r²SCAN run on SrCa3Ir2Ag2N2 (Pmna) finished: volume = 20 Å³/atom
r²SCAN run on hexagonal Al3AuY3Zn2 (P-62m, No. 189) finished: volume = 20 Å³/atom
PBEsol run on tetragonal Fe3Ta2Zr (P4/mmm, No. 123), +1.2% equibiaxial strain in (001) finished: volume = 15 Å³/atom
PBEsol run on monoclinic Ca5Pt4 (C2/m, No. 12) finished: volume = 23 Å³/atom
HSE06 run on triclinic C2In12NP3 (P1, No. 1) finished: volume = 21 Å³/atom
MACE-MPA-0 (machine-learned potential) run on triclinic Ca4Cu4SSe4Te (P-1, No. 2) finished: volume = 23 Å³/atom
r2SCAN+rVV10 run on tetragonal Ni3Sn (I4/mmm, No. 139) finished: volume = 12 Å³/atom; vs observed: Ni3Sn (Fm-3m): volume 13.37 Å³/atom (diffraction)
SCAN+rVV10 run on tetragonal Ag2GaInTe4 (I-42m, No. 121) finished: volume = 31 Å³/atom